Q: What does r²SCAN+rVV10 give for MgSO3·5H2O [P1] (no spin)?
A: The formation energy per atom is -1.31 eV atom⁻¹.

Task: estimate the r²SCAN+U result for Mn2SiO4 [I-42d, no. 122].
Answer: formation energy per atom -2.52 eV atom⁻¹
In the lab, Mn2SiO4 (Pnma) shows a formation enthalpy of -1730.5 kJ/mol (298 K).

Q: What does r²SCAN give for Tl3As [Pm-3m, no. 221]?
A: The formation energy per atom is 0.09 eV atom⁻¹.

Q: What does GGA-PBEsol give for La13Rh4Sb9Se4 [R3]?
A: The formation energy per atom is -1.32 eV atom⁻¹.

Q: What does r²SCAN give for Ni6B5 [C2, no. 5]?
A: The formation energy per atom is -0.25 eV atom⁻¹.

Task: estimate the r²SCAN result for CsLaHf2O6 [Cmmm, no. 65].
Answer: formation energy per atom -3.48 eV atom⁻¹

Task: estimate the vdW-DF3-opt2 result for LiDyS2 [P-3m1, no. 164].
Answer: formation energy per atom -1.91 eV atom⁻¹

Task: estimate the r²SCAN+U result for Li3Cu3Mn2O10 [C2/m, no. 12].
Answer: formation energy per atom -1.50 eV atom⁻¹

Task: estimate the r²SCAN+rVV10 result for Ac3SbTe3 [R3c, no. 161].
Answer: formation energy per atom -1.83 eV atom⁻¹

Task: estimate the r²SCAN result for Ta2Ni3Ge [P63/mmc, no. 194].
Answer: formation energy per atom -0.37 eV atom⁻¹

Task: estimate the r²SCAN+rVV10 result for CsPF6 [R-3m, no. 166].
Answer: formation energy per atom -3.08 eV atom⁻¹
In the lab, CsPF6 (Fm-3m) shows a formation enthalpy of -2379 kJ/mol (298 K).

Task: estimate the HSE06 result for HfTaO3N [Pc].
Answer: formation energy per atom -2.73 eV atom⁻¹

Q: What does r²SCAN give for BaUO3 [Pm-3m]?
A: The formation energy per atom is -3.36 eV atom⁻¹.
In experiments on it, the formation enthalpy is -1690 kJ/mol (cubic, 298.15 K, derived from samples BaUO3.20 and BaUO3.06, solution calorimetry).

Q: What does r²SCAN+U give for FeO [C2/m, no. 12]?
A: The formation energy per atom is -1.34 eV atom⁻¹.
In the lab, FeO (Fm-3m) shows a formation enthalpy of -272 kJ/mol (powder, tabulated thermochemical value).

Task: estimate the r²SCAN+U result for Ni2MnO4 [Imma, no. 74].
Answer: formation energy per atom -1.48 eV atom⁻¹

Q: What does r²SCAN+U give for La2CuFeO6 [P21/c]?
A: The formation energy per atom is -2.60 eV atom⁻¹.

Q: What does r²SCAN+rVV10 give for H5O2I [Cm]?
A: The formation energy per atom is -0.84 eV atom⁻¹.

Q: What does r²SCAN+rVV10 give for As2O3 [Fdd2, no. 43]?
A: The formation energy per atom is -1.25 eV atom⁻¹.
In the lab, As2O3 (phase not stated) shows a formation enthalpy of -154.1 kcal/mol (298 K).

Q: What does r²SCAN+U give for CaCrF4 [P-1, no. 2]?
A: The formation energy per atom is -3.43 eV atom⁻¹.

Q: What does r²SCAN give for NaMgAlF6 [I-4, no. 82]?
A: The formation energy per atom is -3.68 eV atom⁻¹.

Task: estimate the r²SCAN result for Gd3Ta4Ge4 [I4/mmm, no. 139].
Answer: formation energy per atom -0.64 eV atom⁻¹

Q: What does r²SCAN give for Ba2Ca2Fe4O9 [P4/mmm, no. 123]?
A: The formation energy per atom is -2.31 eV atom⁻¹.

Q: What does r²SCAN give for NiAuGe2 [P-3m1, no. 164]?
A: The formation energy per atom is -0.09 eV atom⁻¹.

Task: estimate the r²SCAN+U result for V12O29(O2) [Pm, no. 6].
Answer: formation energy per atom -2.21 eV atom⁻¹

Q: What does HSEsol give for AgZnSi3P5 [P1, no. 1]?
A: The formation energy per atom is -0.24 eV atom⁻¹.

Task: estimate the r²SCAN result for CsBa2Co2F9 [R3m, no. 160].
Answer: formation energy per atom -3.19 eV atom⁻¹

Q: What does r²SCAN+D4 give for (SCl2)(POCl3) [P21/m]?
A: The formation energy per atom is -0.85 eV atom⁻¹.

Task: estimate the r²SCAN result for Eu2NH2 [P-3m1, no. 164].
Answer: formation energy per atom -0.84 eV atom⁻¹

Task: estimate the GGA-PBE result for W2FeBe3 [P63/mmc, no. 194].
Answer: formation energy per atom -0.21 eV atom⁻¹

Q: What does r²SCAN+D4 give for Al(OH)3 [P1, no. 1]?
A: The formation energy per atom is -1.90 eV atom⁻¹.
Measurements on Al2O3(H2O)3 (gibbsite, P21/c) find a formation enthalpy of -2562.7 kJ/mol (298 K).

Task: estimate the r²SCAN result for PdAuSb4 [P2/m, no. 10].
Answer: formation energy per atom -0.20 eV atom⁻¹

Task: estimate the r²SCAN result for KV2F6 [P4/mmm, no. 123].
Answer: formation energy per atom -3.21 eV atom⁻¹